Computed values

Q: What does r2SCAN+D4 give for NH$_2$Cl$_3$ (space group P2$_1$/m, No. 11)?
A: The cell volume per atom is 16 Å^3/atom.

Q: What does PBE give for V$_3$N$_2$ (space group R$\bar{3}$, No. 148)?
A: The cell volume per atom is 10 Å^3/atom.

Q: What does r2SCAN+U give for SrCoReO$_6$ (space group P4/nmm, No. 129)?
A: The cell volume per atom is 13 Å^3/atom.

Task: estimate the r²SCAN result for Li8SnSi (space group C2/m).
Answer: cell volume per atom 17 Å^3/atom

Task: estimate the r2SCAN+rVV10 result for BeMn$_2$N$_3$ (space group I$\bar{4}$m2, No. 119).
Answer: cell volume per atom 9 Å^3/atom

Task: estimate the r2SCAN+rVV10 result for Tl$_3$Mo$_2$Br$_9$ (space group P1, No. 1).
Answer: cell volume per atom 30 Å^3/atom

Task: estimate the PBE result for Ta$_2$RePd (space group P4/mmm, No. 123).
Answer: cell volume per atom 17 Å^3/atom

Q: What does r²SCAN give for θ-dinickel silicide (space group P6$_3$/mmc, No. 194)?
A: The cell volume per atom is 11 Å^3/atom.
In experiments on it, the volume is 10.51 Å³/atom (diffraction).

Q: What does r²SCAN give for α-calcium pentafluoroaluminate?
A: The cell volume per atom is 13 Å^3/atom.
Experimentally, it has a volume of 13.09 Å³/atom (diffraction).

Task: estimate the r2SCAN+rVV10 result for Ba$_2$OBr$_2$ (space group Ibam, No. 72).
Answer: cell volume per atom 31 Å^3/atom

Q: What does r²SCAN give for layered perovskite NaLaTiO$_4$?
A: The cell volume per atom is 13 Å^3/atom.

Q: What does r²SCAN give for NaLi3Pt2Bi2 (space group Pmm2)?
A: The cell volume per atom is 18 Å^3/atom.